Within vdW-DF-cx, AuSbSn2 in #164 is found to have a formation energy per atom of 0.00 eV atom⁻¹. Within HSE03, ordered Si0.5Sn0.5 in #25 is found to have a computed direct band gap of 0.179 eV. K2Br3 in #167 was studied in GGA-PBEsol, where its formation energy per atom equals -1.31 eV atom⁻¹. ordered Ba0.5Ca0.5TiO3 in #123 was studied in AM05, where its volume equals 12.0 Å³ per atom. Within GGA-PBEsol, spinel ZnMn2O4 (+2.4% uniaxial deformation along [001]) (remark: not the ground state) is found to have a largest local spin magnetic moment μ_spin of 3.614 Bohr magnetons, a strain energy per atom of 1.968 meV atom⁻¹ and a uniaxial stress (tension positive) of 2.631 GPa. BaPbNb2O6 in #123 (keeping the BaPbTi2O6 lattice) was studied in vdW-DF-C09 (remark: doubtful), where its DOS near EF (about ±0.2 eV) equals 0.260 states/eV per atom. Within GGA-PBEsol, Hf3Si3N8 in #174 is found to have an elastic tensor component C33 of 320.6 GPa, an elastic tensor component C44 of 29.77 GPa, a VRH Poisson's ratio of 0.385, a polycrystalline longitudinal sound velocity of 5.722 km/s, a polycrystalline transverse sound velocity of 2.472 km/s and an elastic Debye temperature θD of 350.1 K. Within MACE-MPA-0 (machine-learned potential), FeIr3Ni2Si3 in P3m1 is found to have a Voigt–Reuss–Hill shear modulus of 38.73 GPa, a modulus of elasticity (Hill average) of 109.2 GPa, an elastic tensor component C11 of 281.3 GPa, an elastic tensor component C12 of 193.1 GPa, an elastic tensor component C13 of 157.2 GPa and an elastic tensor component C33 of 250.5 GPa. Within r2SCAN+rVV10, Nb in I4/mmm is found to have a volume of 18.2 Å³ per atom. Measurements on Nb (Im-3m) find a volume of 17.98 Å³/atom (diffraction). Within PBE+U, Ba2FeO3 in #15 is found to have a unit-cell parameter a of 5.784 Å, a unit-cell parameter b of 11.66 Å, a c-axis length of 12.85 Å and a β (conventional cell) of 94.90 °. Within GGA-PBE, PbSe in Fm-3m (on the lattice of PbS) (remark: doubtful: the gap is so narrow that the bands may be crossed or inverted) is found to have a computed band gap of 0.09 eV. When unstrained PbSe (NaCl type, Fm-3m) is measured, the band gap is 0.26 eV (at L). ordered In0.5GaAl0.5S3 in #146 was studied in GGA-PBE, where its calculated density equals 4.055 g/cm3, its average nearest-neighbor distance equals 2.429 Å, its unit-cell parameter a equals 6.295 Å, its c-axis length equals 16.95 Å and its ⟨dNN⟩ (S site, 4-fold coordination) equals 2.521 Å. Within SCAN, ordered Mg0.5Zn0.5O in #166 is found to have a computed direct band gap of 3.635 eV. Measurements on Mg0.5Zn0.5O (alloy, P63mc) find a band gap of 4.5 eV (film). Within GGA-PBEsol, Cd2Cu3S3Se2 in R3m is found to have a DOS near EF (about ±0.2 eV) of 0.584 states/eV per atom. Within GGA-PBEsol, W2MoSi6 in C2/m (+1% biaxial strain in the (001) plane, other dimensions held) is found to have an average nearest-neighbor distance of 2.599 Å, a shortest W–neighbor distance in the first coordination shell of 2.609 Å and a longest W–neighbour distance in the first coordination sphere of 2.638 Å. In2AlP3 in #119 was studied in PBEsol+D3, where its computed band gap equals 1.06 eV. AuAg3 in #65 (+1.5% uniaxial deformation along [001]) was studied in rSCAN, where its DOS near EF (about ±0.2 eV) equals 0.266 states/eV per atom. In2Ga4AlP7 in #44 was studied in GFN1-xTB (tight binding) (remark: without LO-TO splitting), where its maximum zone-center phonon frequency (no LO-TO splitting) equals 395 1/cm. Within r2SCAN+D3(BJ), ordered HfS1.75Se0.25 in #156 is found to have a direction-averaged hole mass mh (harmonic mean) of 0.329 mₑ. AlBNAs in R3m (at 2 GPa) was studied in r2SCAN+rVV10, where its computed band gap equals 0.00 eV. Within GGA-PBE, ordered Si1.5Ge0.5C in #156 (at 6 GPa) is found to have a volume of 12.7 Å³ per atom. Within rSCAN, Mn2FeNi in #123 is found to have a magnetic moment per atom of 2.60 μB/atom. Within r2SCAN meta-GGA, Al4Sb3As in P-43m is found to have a volume of 27.8 Å³ per atom. Within PW91, CsYOS in Pmm2 (remark: doubtful: it includes the strain energy of another functional's geometry) is found to have a formation energy per atom of -2.10 eV atom⁻¹. WMoS2Se2 in P3m1 (-4.5% biaxial strain in the (0001) plane, other dimensions held) was studied in GFN1-xTB (tight binding), where its computed direct band gap equals 1.633 eV. Measurements on WMoS2Se2 (alloy, P63/mmc) find an optical gap of 1.74 eV (nanostructure, UV-Vis absorbance). ordered Sn0.5Ge0.5S0.5Te0.5 in #160 was studied in HSE06@PBE, where its computed direct band gap equals 0.523 eV. Within GGA-PBEsol, Ni4HfZrSi4 in Cmmm (+1% uniaxial strain along [010]) is found to have a longest Zr–neighbour distance in the first coordination sphere of 3.056 Å and a ⟨ε⊥⟩ of -0.379 %. ScV3As5 in #189 (at 4 GPa) was studied in GGA-PBEsol, where its dilatation ΔV/V equals -5.196 %. B2 BeNi (ε_biax = -0.8% in the (001) plane) was studied in LAK, where its volume equals 8.9 Å³ per atom. TiWCN in Pmm2 was studied in GGA-PBE, where its volume equals 10.3 Å³ per atom. Within GGA-PBEsol, Ba2ZrSnO6 in #123 (biaxially strained by +2.4% in the (001) plane, cell otherwise fixed) is found to have a strain energy per atom of 17.42 meV atom⁻¹ and an average in-plane stress (σxx + σyy)/2 (tensile > 0) of 7.983 GPa. Within Stillinger-Weber (force field), ordered Cd0.4Zn0.6Te in #160 is found to have an elastic tensor component C44 of 16.80 GPa, a VRH Poisson's ratio of 0.317, a polycrystalline longitudinal sound velocity of 3.648 km/s, a polycrystalline transverse sound velocity of 1.889 km/s and an elastic Debye temperature θD of 201.5 K.